Calculations on Cs2PtF6 (P-3m1) with rev-vdW-DF2 (remark: doubtful) yield a hole eff. mass (directional harmonic avg.) of 7.507 m0. With DFT-PBEsol, we obtain for LaTiNO2 (I212121) (+3% biaxial strain in the (001) plane, other dimensions held) (remark: doubtful) a hole eff. mass (directional harmonic avg.) of 1.003 m0. With DFT (r2SCAN), we obtain for CsPbBr3 (P4/mbm) (-3% uniaxial strain along [001], other dimensions held) a hole eff. mass (directional harmonic avg.) of 0.209 m0, an E_strained − E_unstrained of 6.633 meV per atom and a uniaxial tensile stress (negative in compression) of -1.758 GPa. Measurements on unstrained CsPbBr3 (Pnma) find a hole mass of 0.26 m_e (angle-resolved photoelectron spectroscopy). With BEEF-vdW, we obtain for ZnLuAlSe4 (I-4) a hole eff. mass (directional harmonic avg.) of 1.658 m0. Calculations on C6H12N3OP (R3m) (at 8 GPa) with r²SCAN+D3(BJ) yield a hole eff. mass (directional harmonic avg.) of 1.876 m0. Calculations on MgSiO3 (P2_1/c) (+1% equibiaxial strain in (100)) with DFT (LDA) yield a hole eff. mass (directional harmonic avg.) of 5.162 m0. Calculations on PbMg4SSe4 (R3m) with DFT (r2SCAN) yield a hole eff. mass (directional harmonic avg.) of 0.583 m0. With hybrid DFT (HSE06), we obtain for CaAl2S4 (I422) (+1.6% uniaxial strain along [100]) (remark: doubtful) a hole eff. mass (directional harmonic avg.) of 1.062 m0.